Sb2O2ClBr, sheet by DFT (PBEsol) => calculated lowest direct bandgap 1.880 eV
Ta2Ru2IrCo3 [C2/m] by DFT (PBEsol) => calculated bandgap 0.00 eV
PtCoNi₂B₂ [Fmm2] by PET-OMat-S (machine-learned potential) => volume 9.7 Å³ per atom
calcite-type FeBO₃ by PBE+U => volume 9.3 Å³ per atom; vs experiment: volume 8.95 Å³/atom (diffraction)
CoPtNi₂Si₄ [Pm], under biaxial strain of +2.4% in the (001) plane by SevenNet-0 (machine-learned potential) => strain-induced change in total energy 8.287 meV/atom, average in-plane stress (tensile positive) 4.190 GPa
CdSnO₃ [R32], under biaxial strain of +1.5% in the (0001) plane by r2SCAN meta-GGA => electron effective mass m* 0.18 m0
triclinic CuWO4 [P-1] by r2SCAN meta-GGA => net magnetic moment μ 0.17 μB per atom
Ge₂SiC [P3m1], 1.5 GPa by rev-vdW-DF2 => volume 16.2 Å³ per atom
IrPdNi₂Si₂Ge₂ [Pm] by DFT (PBEsol) => average of the 10 shortest interatomic distances from the Ir site 2.605 Å
ZnSnO₂ [P4mm] by PBE+D3(BJ) (remark: doubtful) => harmonic average of the effective mass of holes over crystal directions 1.017 m0
KNaTiO3 [C2/c], +3% uniaxial strain along [010], other dimensions held by DFT (PBEsol) (remark: doubtful) => electron effective mass m* 3.25 m0
Zr5C2N3 [C2/m], +0.75% uniaxial strain along [100] by r2SCAN meta-GGA => density of states within about 0.2 eV of the Fermi energy 0.268 states/eV per atom, strain-induced change in total energy 0.880 meV/atom, σ_uniaxial (tensile > 0) 3.150 GPa